Computed values

A neutral sulfur vacancy (Vac_S) (site 2 of 5) in trigonal Mo3VS5Se3 (space group P3m1) (36-atom supercell, elemental reference states) was studied in DFT-LDA (remark: doubtful: it includes the strain energy of another functional's geometry), where its formation enthalpy equals 3.69 eV. orthorhombic LaNi3PtGa6 (space group Amm2) was studied in r2SCAN meta-GGA, where its computed energy gap equals 0.00 eV. Within HSE06 hybrid DFT, lead incorporated on the indium sublattice (Pb_In) (site 1 of 2) in monoclinic BaIn2O4 (space group P2_1/m) (site fraction 1/8) (remark: doubtful: it includes the strain energy of another functional's geometry) is found to have a substitution energy of 2.78 eV. the (001) monoclinic LiTiSi2O6 surface (space group C2/c) (9.9 Å slab) was studied in r2SCAN meta-GGA, where its computed direct band gap equals 1.034 eV. The (11-20) surface of CuZnOS (space group P3m1) (8.3 Å film) was studied in DFT-LDA, where its γ_surf equals 0.91 J m-2. Within optB88-vdW, tetragonal Sr2Au3Ga4Bi (space group P-4m2) is found to have an average DOS within approximately ±0.4 eV of the Fermi level of 0.386 states/eV per atom. A neutral antimony interstitial (Sb_i) in hexagonal HfZrCSb (space group P6_3mc) (periodic cell with 32 atoms) was studied in DFT (PBEsol), where its average DOS within approximately ±0.4 eV of the Fermi level equals 0.427 states/eV per atom. Within r2SCAN meta-GGA, the (010) orthorhombic Hf3Ti2C2N3 surface (space group Imm2) (8.9 Å slab) is found to have an average nearest-neighbor distance ⟨dNN⟩ of 2.142 Å, a geometric slab thickness excluding atomic radii of 6.849 Å and a min. internuclear distance of 2.028 Å. Within DFT (PBEsol), triclinic In2S3 (space group P-1) is found to have a lattice parameter a of 3.893 Å, a b-axis lattice constant of 6.380 Å and a cell parameter along the c axis of 9.435 Å. Within DFT (PBEsol), Cu2NbVO6 (space group R3) is found to have a me* of 1.85 m_e. Within DFT-LDA, the (110) tetragonal ZrPbO4 surface (space group I4_1md) (9.8 Å slab) (remark: doubtful: it includes the strain energy of another functional's geometry) is found to have a γ_surf of 1.26 J m-2. Within PBE0, monoclinic AgInS2 (space group C2/m) is found to have a computed energy gap of 2.63 eV. In experiments on AgInS2 (I-42d), the band gap is 1.87 eV (300 K). Within DFT (PBEsol), neutral germanium on the iron site (Ge_Fe) in tetragonal Mg2FeRh4Ge (space group P4/mmm) (32-atom supercell, elemental reference states) is found to have a formation enthalpy of -1.63 eV. the (110) tetragonal Pt5Ni4Cu surface (space group P4/mmm) (3.8 Å slab) was studied in r2SCAN meta-GGA, where its workfunction equals 5.30 eV. Titanium incorporated on the scandium sublattice (Ti_Sc) in monoclinic YScAl2N4 (space group P2/m) (site fraction 1/4) was studied in r2SCAN meta-GGA, where its lattice parameter a equals 5.335 Å, its b-axis lattice constant equals 3.110 Å, its cell parameter along the c axis equals 5.373 Å, its mean dopant–neighbour distance over the 6 closest atoms equals 2.180 Å and its per-atom volume change ΔV/V0 equals -1.261 %. Within DFT (PBEsol), Mg4Pd5Cu (space group P4/mmm) (remark: doubtful: the cell is unstable against strain in DFT) is found to have a single-crystal elastic constant C11 of 113.9 GPa, a single-crystal elastic constant C12 of 135.5 GPa, a single-crystal elastic constant C13 of 92.37 GPa, a single-crystal elastic constant C33 of 179.6 GPa and a single-crystal elastic constant C44 of 68.60 GPa.